First-principles data

crystal; symmetry; system; method; result; measured
chalcopyrite silver aluminum selenide; -; -; r2SCAN; volume 24.6 Å3/atom; volume = 23.83 Å³/atom (diffraction)
zinc-blende boron phosphide; -; -; PBE0; "ω_max(Γ) with LO-TO splitting 851 cm^-1; ν_LO(Γ) 851 cm^-1"; zone-centre LO phonon = 827 cm⁻¹ (zincblende, Raman)
orthorhombic ZnGeN2; Pna21; on the r2SCAN structure; PBE0; theoretical minimum direct band gap 3.95 eV; band gap = 3.2 eV
cubic Yb2Ti2O7 (ytterbium titanate); Fd-3m; -; revPBE; "isotropic shear modulus 87.4 GPa; E_iso 222 GPa; effective isotropic Poisson ratio 0.271; single-crystal elastic constant C11 294 GPa; single-crystal elastic constant C12 95.7 GPa; single-crystal elastic constant C13 95.7 GPa"; -